{"formula": "Sc3Ta2Pb2B8", "sg": "Pmmm", "xc": "DFT-r2SCAN", "equilibrium crystal shape (ECS) elongation": 1.07, "Wulff shape flatness": 4.5, "surface area fraction of the dominant form on the equilibrium crystal shape [%]": 69, "Wulff-shape surface energy Σγ_hkl A_hkl/ΣA_hkl [J/m2]": 0.89, "ΔE_f (5 nm particle) [eV/atom]": -0.618, "particle sphericity from the Wulff construction": 0.64}
{"formula": "MoO₃", "sg": "R3c", "xc": "r2SCAN+U", "cell volume per atom [Å³/atom]": 13, "experimental value": "MoO3 (Pnma): volume 12.69 Å³/atom (diffraction)"}
{"formula": "IrCuBa₂O₆", "sg": "I4/m", "xc": "r2SCAN+U", "magnetization M [μB per atom]": 0.0}
{"formula": "AlCuI₄", "sg": "P4̄2c", "xc": "r2SCAN+rVV10", "bulk modulus [GPa]": 16}
{"formula": "NbP(102) slab", "sg": "I4₁md", "xc": "DFT-r2SCAN", "surface energy per unit area [J/m2]": 2.5}
{"formula": "CdBe₂Ge₅As₂Te₂", "sg": "P4̄m2", "xc": "DFT-r2SCAN", "cell volume per atom [Å³/atom]": 24}
{"formula": "BiSiBO5", "sg": "P31", "case": "(2-1-11) surface", "xc": "DFT-r2SCAN", "remark": "may be polar", "surface energy per unit area [J/m2]": 1.0}
{"formula": "Ta₂Sc₄B₆N₃(101̄5) slab", "sg": "P3̄m1", "xc": "DFT-r2SCAN", "surface energy per unit area [J/m2]": 1.8}
{"formula": "Th₂SrN₃", "sg": "P3̄m1", "xc": "DFT-r2SCAN", "shear modulus μ [GPa]": 75, "E-modulus [GPa]": 192}
{"formula": "LuNi4As2", "sg": "P42/mnm", "xc": "DFT-r2SCAN", "magnetization M [μB per atom]": 0.0}
{"formula": "Al₃FeBi₄O₁₂", "sg": "R3c", "xc": "r2SCAN+U", "theoretical density [g/cm3]": 8.39, "decomposition energy ΔE_d (compound minus competing phases) [meV per atom]": 54}
{"formula": "RbSiF5", "sg": "P21/c", "case": "(11-1) surface", "xc": "r2SCAN+rVV10", "surface energy per unit area [J/m2]": 0.3}